Formula, Space group, Method, Remark, Result, expt.
AlGa2SbAs2, I-4m2, PBEsol, -, shear modulus (VRH average) 36.82 GPa; VRH-averaged elastic modulus E 92.54 GPa; elastic stiffness coefficient c11 121.0 GPa; elastic stiffness coefficient c12 24.17 GPa; elastic stiffness coefficient c13 46.23 GPa, -
GaSb, -, LDA, -, shear modulus (VRH average) 34.60 GPa; VRH-averaged elastic modulus E 86.09 GPa; elastic stiffness coefficient c11 88.81 GPa; elastic stiffness coefficient c12 39.66 GPa; elastic stiffness coefficient c44 43.52 GPa; ν_VRH 0.244, "shear modulus 34 GPa (polycrystal, 298 K), Young's modulus 85 GPa (polycrystal, 298 K), C11 88.3 GPa (300 K), C12 40.33 GPa (cubic, single crystal, 298 K), C44 43.16 GPa (single crystal, 298 K), Poisson's ratio 0.248 (isotropic average of measured elastic constants)"
wurtzite SiGe, P63mc, PBEsol, -, shear modulus (VRH average) 57.13 GPa; VRH-averaged elastic modulus E 138.9 GPa; energy per atom referenced to the Cm structure 16.27 meV atom⁻¹, -
Mg2Cd2S3Se, Cmmm, PBEsol+D3(BJ), doubtful, shear modulus (VRH average) 46.35 GPa; VRH-averaged elastic modulus E 117.8 GPa; ν_VRH 0.271; longitudinal wave speed cL in a polycrystal 5.460 km/s; isotropic aggregate VS 3.062 km/s; θD from elastic constants 381.3 K, -
NiCo2Mn3, P-3m1, SevenNet-0 (machine-learned potential), -, shear modulus (VRH average) 31.11 GPa; VRH-averaged elastic modulus E 86.10 GPa; elastic stiffness coefficient c11 169.8 GPa; elastic stiffness coefficient c12 104.7 GPa; elastic stiffness coefficient c13 95.15 GPa; elastic stiffness coefficient c33 181.4 GPa, -
SC16 GaAs, Pa-3, GFN1-xTB (tight binding), -, shear modulus (VRH average) 33.12 GPa; VRH-averaged elastic modulus E 82.40 GPa; elastic stiffness coefficient c11 99.05 GPa; elastic stiffness coefficient c12 30.98 GPa; elastic stiffness coefficient c44 32.52 GPa; ν_VRH 0.244, "GaAs (F-43m): shear modulus 48.7 GPa; GaAs (sphalerite, F-43m): Poisson's ratio 0.29; GaAs (zincblende, F-43m): Young's modulus 120 GPa"
Ti2CaBaO6, P4/mmm, PBEsol, -, shear modulus (VRH average) 102.7 GPa; VRH-averaged elastic modulus E 259.5 GPa; elastic stiffness coefficient c11 327.7 GPa; elastic stiffness coefficient c12 119.1 GPa; elastic stiffness coefficient c13 103.6 GPa, -
ZrWSi4, F222, MACE-MPA-0 (machine-learned potential), -, shear modulus (VRH average) 107.4 GPa; VRH-averaged elastic modulus E 267.5 GPa; ν_VRH 0.246; longitudinal wave speed cL in a polycrystal 6.659 km/s; isotropic aggregate VS 3.866 km/s; θD from elastic constants 518.7 K, -
GaSc2N3, I4/mmm, PET-OMat-S (machine-learned potential), -, shear modulus (VRH average) 129.9 GPa; VRH-averaged elastic modulus E 316.9 GPa; elastic stiffness coefficient c11 375.2 GPa; elastic stiffness coefficient c12 49.95 GPa; elastic stiffness coefficient c13 131.4 GPa; elastic stiffness coefficient c33 322.7 GPa, -
Sn5Ge4Pb, R3m, GFN1-xTB (tight binding), -, shear modulus (VRH average) 17.32 GPa; VRH-averaged elastic modulus E 46.91 GPa; elastic stiffness coefficient c11 73.18 GPa; elastic stiffness coefficient c12 41.19 GPa; elastic stiffness coefficient c13 40.79 GPa; elastic stiffness coefficient c33 92.09 GPa, -
Ba3TaTi2O9, P4/mmm, SevenNet-l3i5 (machine-learned potential), -, shear modulus (VRH average) 85.11 GPa; VRH-averaged elastic modulus E 211.8 GPa; elastic stiffness coefficient c11 278.7 GPa; elastic stiffness coefficient c12 99.35 GPa; elastic stiffness coefficient c13 83.07 GPa; elastic stiffness coefficient c33 183.4 GPa, -
NbTi2MoN4, P2/m, PET-MAD-S 1.6 (machine-learned potential), -, shear modulus (VRH average) 134.6 GPa; VRH-averaged elastic modulus E 348.1 GPa; ν_VRH 0.293; longitudinal wave speed cL in a polycrystal 8.031 km/s; isotropic aggregate VS 4.344 km/s; θD from elastic constants 671.9 K, -
Mg4SeTe3, Pmm2, PET-OMAD-S+D3(BJ) (machine-learned potential), -, shear modulus (VRH average) 10.18 GPa; VRH-averaged elastic modulus E 28.15 GPa; ν_VRH 0.382; longitudinal wave speed cL in a polycrystal 3.727 km/s; isotropic aggregate VS 1.628 km/s; θD from elastic constants 175.8 K, -
Al2TeSe, R3m, PET-MAD-S 1.6+D3(BJ) (machine-learned potential), -, shear modulus (VRH average) 16.81 GPa; VRH-averaged elastic modulus E 41.40 GPa; elastic stiffness coefficient c11 81.15 GPa; elastic stiffness coefficient c12 18.96 GPa; elastic stiffness coefficient c13 8.77 GPa; elastic stiffness coefficient c33 28.49 GPa, -
Hg3Zn3TeS2Se3, P31m, Stillinger-Weber (force field), -, shear modulus (VRH average) 26.34 GPa; VRH-averaged elastic modulus E 69.79 GPa; elastic stiffness coefficient c11 103.7 GPa; elastic stiffness coefficient c12 50.07 GPa; elastic stiffness coefficient c13 45.44 GPa; elastic stiffness coefficient c33 108.9 GPa, -
Pt3Zn5, Pmm2, MACE-MPA-0 (machine-learned potential), -, shear modulus (VRH average) 37.27 GPa; VRH-averaged elastic modulus E 102.3 GPa; ν_VRH 0.372; longitudinal wave speed cL in a polycrystal 3.771 km/s; isotropic aggregate VS 1.703 km/s; θD from elastic constants 233.2 K, -
PbGe7, Pmm2, PET-MAD-S 1.6 (machine-learned potential), -, shear modulus (VRH average) 30.66 GPa; VRH-averaged elastic modulus E 77.48 GPa, -
Lu2LiNaO4, I-4m2, MACE-MPA-0 (machine-learned potential), -, shear modulus (VRH average) 65.63 GPa; VRH-averaged elastic modulus E 163.3 GPa; elastic stiffness coefficient c11 239.2 GPa; elastic stiffness coefficient c12 117.8 GPa; elastic stiffness coefficient c13 66.71 GPa; elastic stiffness coefficient c33 100.6 GPa, -
GaIn4P5, R3m, PET-MAD-S 1.6 (machine-learned potential), -, shear modulus (VRH average) 32.94 GPa; VRH-averaged elastic modulus E 84.83 GPa; elastic stiffness coefficient c11 116.1 GPa; elastic stiffness coefficient c12 44.55 GPa; elastic stiffness coefficient c13 36.63 GPa; elastic stiffness coefficient c33 131.7 GPa, -
Sr5Cl2Br8, P4/n, PBEsol, -, shear modulus (VRH average) 14.59 GPa; VRH-averaged elastic modulus E 37.50 GPa; elastic stiffness coefficient c11 56.23 GPa; elastic stiffness coefficient c12 23.45 GPa; elastic stiffness coefficient c13 18.95 GPa, -
CoCu, P-6m2, MACE-MPA-0 (machine-learned potential), -, shear modulus (VRH average) 59.22 GPa; VRH-averaged elastic modulus E 158.4 GPa; elastic stiffness coefficient c11 278.5 GPa; elastic stiffness coefficient c12 175.1 GPa; elastic stiffness coefficient c13 74.32 GPa; elastic stiffness coefficient c33 273.1 GPa, -
PdTiSi, F-43m, PBE+SOC, -, shear modulus (VRH average) 56.62 GPa; VRH-averaged elastic modulus E 150.3 GPa; elastic stiffness coefficient c11 190.5 GPa; elastic stiffness coefficient c12 122.8 GPa; elastic stiffness coefficient c44 79.87 GPa, -
Janus SnSSe, P3m1, MACE-MPA-0+D3(BJ) (machine-learned potential), -, shear modulus (VRH average) 19.48 GPa; VRH-averaged elastic modulus E 48.66 GPa; elastic stiffness coefficient c11 109.7 GPa; elastic stiffness coefficient c12 37.78 GPa; elastic stiffness coefficient c13 8.33 GPa; elastic stiffness coefficient c33 30.36 GPa, -
HfNbIr2O8, C2/m, SevenNet-0 (machine-learned potential), -, shear modulus (VRH average) 62.76 GPa; VRH-averaged elastic modulus E 170.9 GPa, -